DFT results

trigonal KLiCdO2 in P3m1 was studied in optB86b-vdW, where its V/N equals 14.7 Å^3/atom.

cubic ZrCoCuZn in F-43m was studied in MS-B86bl, where its V/N equals 14.6 Å^3/atom.

Within HISS, cubic sodium (Na) in Im-3m (biaxially strained by -0.75% in the (111) plane) (remark: doubtful: the k-mesh, or the interpolation on it, may be too coarse) is found to have a V/N of 38.2 Å^3/atom. When unstrained Na (Im-3m) is measured, the volume is 39.49 Å³/atom (293 K, diffraction).

Within SCAN+rVV10, Mg4TaNbN6 in Cm (at 2.5 GPa) is found to have a V/N of 11.9 Å^3/atom.

cubic MgGa3 in Pm-3m was studied in mBEEF, where its V/N equals 17.8 Å^3/atom.

rhombohedral Zr2CO in R-3m (+1% strain applied along the [0001] axis) was studied in hybrid DFT (HSE06), where its V/N equals 12.6 Å^3/atom.

tetragonal Sc4HfNbCo6 in I4/mmm was studied in SevenNet-0 (machine-learned potential), where its V/N equals 15.2 Å^3/atom.

Within MS0, cubic diamond (carbon) (+2.4% strain applied along the [111] axis) is found to have a V/N of 5.7 Å^3/atom. When unstrained C (Fd-3m) is measured, the volume is 5.67 Å³/atom (diffraction).